Simulation summary

PBEsol gives ZrTiSe₄ (No. 119) (uniaxial [100] strain of +3%, laterally clamped) (remark: doubtful) a D(E) averaged from about 0.2 eV below to about 0.2 eV above E_F of 0.215 states/eV per atom.
PBEsol gives CsLaCl₄ (No. 166) (at p = 4.5 GPa) a lowest zone-centre optic mode frequency (negative when imaginary) of 49.73 cm⁻¹.
r2SCAN0 predicts that Ta₂O₅ (tantalum pentoxide) (No. 65) (under biaxial strain of +2.25% in the (001) plane) has a theoretical band gap E_g of 4.6 eV. Experiment gives unstrained Ta2O5 (phase not stated) a band gap of 3.9 eV.
GFN1-xTB (tight binding) gives GaP (gallium phosphide) (No. 166) a cell volume per atom of 24 Å³/atom. Measurements on GaP (F-43m) find a volume of 20.24 Å³/atom (diffraction).
PBEsol predicts that CoBC (No. 187) has a magnetization M of 0.5 μ_B/atom.
PW91 predicts that fluorite-type cobalt disilicide (No. 225) (under biaxial strain of -1% in the (001) plane) has a lowest zone-centre optic mode frequency (negative when imaginary) of 323.0 cm⁻¹.
revTPSS predicts that a nanosheet of Si (silicon) (remark: doubtful) has a vacuum work function of 4.6 eV.
r2SCAN+SOC predicts that InTe (indium monotelluride) (No. 140) has a cell volume per atom of 33 Å³/atom. In experiments on InTe (Fm-3m), the volume is 29.22 Å³/atom (diffraction).
PBE gives Sn₃GeO₈ (No. 65) a lowest zone-centre optic mode frequency (negative when imaginary) of 112.8 cm⁻¹.
PBE gives VZrC₂ (No. 166) a cell volume per atom of 11 Å³/atom.
PBEsol gives a nanosheet of ZnWO₄ (zinc tungstate) (biaxial in-plane strain ε = +1%) an ionisation energy of 7.6 eV.
PET-MAD-S 1.6 (machine-learned potential) gives TiGe₂ (titanium digermanide) (No. 71) (remark: doubtful: it relaxed to a cell whose proportions differ from the given one's by over 8%) an energy per atom referenced to the Fddd structure of 203.8 meV per atom.
PBE predicts that PtNi₅ (No. 47) (under uniaxial strain of -3% in the [001] direction) has a unit cell dimension a of 2.602 Å, a b lattice parameter of 3.604 Å, a cell parameter along the c axis of 7.471 Å, a ρ of 11.58 g/cm3, a mean nearest-neighbour (NN) spacing of 2.415 Å and a shortest bond length from Pt to its first coordination sphere of 2.550 Å.
PBEsol predicts that TiCu (No. 166) has an enthalpy of formation of 0.1 eV atom⁻¹. As measured, TiCu (P4/nmm) has a formation enthalpy of -19.2 kJ/mol (powder, high-temperature calorimetry).
PBE+U predicts that EuV₆Sn₆ (No. 191) has a cell volume per atom of 19 Å³/atom.
rev-vdW-DF2 predicts that Ge₂Ga₂Se₅ (No. 164) has an enthalpy of formation of -0.4 eV atom⁻¹.
PBEsol gives rock salt yttrium bismuthide (No. 225) a cell volume per atom of 30 Å³/atom.
PBE predicts that a sheet of NbSSe (+1.5% uniaxial strain in its plane, at right angles to a shortest lattice vector) (remark: doubtful) has a vacuum work function of 5.7 eV.
r2SCAN predicts that AgLaO2 (I41/amd) has a cell volume per atom of 17 Å³/atom.
PBE predicts that LuCo₄B (No. 191) (FM spin arrangement) has a D(E) averaged from about 0.4 eV below to about 0.4 eV above E_F of 1.117 states/eV per atom, a spin polarization around the Fermi energy of -52.83 % and a largest on-site spin moment of 1.588 Bohr magnetons.
SCAN predicts that B1 calcium selenide (uniaxial [110] strain of +1.5%, laterally clamped) (remark: doubtful) has an average electron effective mass of 0.40 m_0.
PBEsol predicts that Ti₅C₂N₃ (No. 139) (under biaxial strain of +1% in the (110) plane) has a cell volume per atom of 10 Å³/atom.
PET-MAD-S 1.6 (machine-learned potential) predicts that MgZn₃S₂Se₂ (No. 156) has an enthalpy of formation of -1.1 eV atom⁻¹.
MACE-MPA-0 (machine-learned potential) predicts that TaNb4N5 (Amm2) (+1.6% biaxial strain in the (010) plane) has a cell volume per atom of 11 Å³/atom.
PBEsol gives RuRhAg₂ (No. 123) a D(E) averaged from about 0.2 eV below to about 0.2 eV above E_F of 1.662 states/eV per atom and a Fermi-surface average of v_F of 2.518 10⁵ m/s.
r2SCAN predicts that ZrSSe (No. 186) (remark: doubtful) has a D(E) averaged from about 0.2 eV below to about 0.2 eV above E_F of 0.084 states/eV per atom.
r2SCAN predicts that Mg₄SnSiO₈ (No. 216) (under biaxial strain of +3% in the (001) plane) has a theoretical band gap E_g of 3.4 eV.
SevenNet-l3i5+D3(BJ) (machine-learned potential) predicts that Cd₂SSe (No. 160) (under biaxial strain of -3% in the (0001) plane) (remark: without LO-TO splitting) has a highest optical phonon frequency at Γ of 274 cm⁻¹.
PBE0@PBE gives BaAl₂SnO₆ (No. 121) a theoretical minimum direct energy gap of 3.045 eV.
r2SCAN gives Sn₃Ge₅ (No. 6) (at p = 1 GPa) a first-shell Sn bond distance (max.) of 2.783 Å and a (V − V_0)/V_0 of -1.676 %.
LDA predicts that TaCrC₂ (No. 166) (in the unit cell of TaWC₂) has a magnetization M of 0.4 μ_B/atom.
PBEsol predicts that MoNbSe₄ (No. 187) (at p = 6 GPa) has a D(E) averaged from about 0.2 eV below to about 0.2 eV above E_F of 0.426 states/eV per atom.